DFT results

formula	space group	theory	energy of formation [eV per atom]	lab value
Tl-2212 (Tl2Ba2CaCu2O8)	-	BEEF-vdW	-1.54	-
TlBiS2	R-3m	DFT-LDA	-0.43	-
Cu3Au-type PdAu3	-	r2SCAN0	-0.11	PdAu3 (alloy, Fm-3m): formation enthalpy -32 kJ/mol (298 K, direct reaction calorimetry)
cubic Laves phase LaIr2	-	PET-OMat (a learned potential that was trained on PBE), at its own relaxed structure and not DFT's	-0.73	-
P2Se5	P2_1/c	rev-vdW-DF2	0.01	-
double perovskite Ca2InNbO6	-	PBE+D3	-2.70	-
scheelite-type CaMoO4	I41/a	BLYP	-2.72	formation enthalpy -1546 kJ/mol (298 K, Kubaschewski's thermochemical tables)
Tl2Hg3S4	C2/c	r2SCAN meta-GGA	-0.31	-
B6O	R-3m	HSE06 hybrid DFT	-0.74	-
La2S3	Pnma	RPBE	-2.13	formation enthalpy -1184.1 kJ/mol (rhomb, 298 K)
Ba2V4Te3O18	C2/c	HSEsol	-2.18	-
xenotime YPO4	I4_1/amd	vdW-DF2	-3.20	-
B2 LaMg	-	DFT (PBEsol)	-0.09	formation enthalpy -5.7 kcal/mol (298 K)
UO2	Fm-3m	PET-OMat (a learned potential that was trained on PBE), at its own relaxed structure and not DFT's	-3.29	formation enthalpy -1085 kJ/mol (uraninite, 298.15 K, combustion calorimetry)
B2 LuIr	Pm-3m	MS2	-0.83	formation enthalpy -171 kJ/mol (298 K, high temperature calorimetry)
Bi12SiO20	I23	RPBE	-1.21	-
Ba5(BO3)3F	Pnma	r2SCAN+rVV10	-3.19	-
Lu5In3	P6_3/mcm	HSE06 hybrid DFT	-0.44	-
Sr2CdGe2OS6	P-42_1m	r2SCANh	-1.44	-
K3SmAs2S8	C2/c	HSE06+D3	-1.08	-
LaIn3	Pm-3m	revTPSS	-0.54	formation enthalpy -209 kJ/mol (AuCu3 type, 298 K, calorimetry)
trirutile-type MgTa2O6	-	BLYP	-3.04	-
LiCa3OsO6	R-3c	RPBE	-2.11	-
La5Ge3	P6_3/mcm	HSE06 hybrid DFT	-0.82	-